As measured, KAsF6 (R-3) has a highest zone-centre phonon of 703 cm⁻¹ (powder, infrared absorption). At the a learned potential, harmonic, on a structure that the potential relaxed and DFT didn't level, KAsF6 in #201 shows a wavenumber of the lowest-lying q = 0 optical phonon computed with an ML potential (negative for an unstable mode) of 5 cm⁻¹, an ω_max(Γ) (MLIP, no LO-TO splitting) of 742 cm⁻¹, a lowest vibrational wavenumber among modes that double the unit cell (machine-learned force field, negative when imaginary) of -29 cm⁻¹, an imaginary soft-mode frequency from an ML potential (most negative value, 0 if none) of -29 cm⁻¹ and a MLIP maximum phonon frequency of 760 cm⁻¹.